orthorhombic ordered Sn0.5Ge0.25Si0.25 [No. 25]; PET-MAD-S 1.6 (machine-learned potential); bulk modulus 53 GPa
rhombohedral ScGaAl2O6 [No. 146], ε_[0001] = +0.5%, uniaxial; DFT (PBEsol); lattice constant a 4.974 Å; lattice constant c 13.31 Å; density 4.623 g/cm³; mean distance to the nearest neighbour 1.901 Å; shortest distance from Ga to its first shell of neighbours 1.949 Å; longest distance from Ga to its first shell of neighbours 2.078 Å
GeS, sheet; HSE06@PBE; calculated smallest direct gap 2.051 eV
trigonal GeBi4Te7 [No. 164], pressure: 2 GPa; HSE06@PBE (remark: doubtful: the step to a band edge, which was taken from another method's bands, may not hold here); calculated smallest direct gap 0.584 eV; vs experiment: GeBi4Te7 (P-3m1) at ambient pressure: band gap 0.21 eV (powder, temperature dependence of resistivity in the intrinsic region)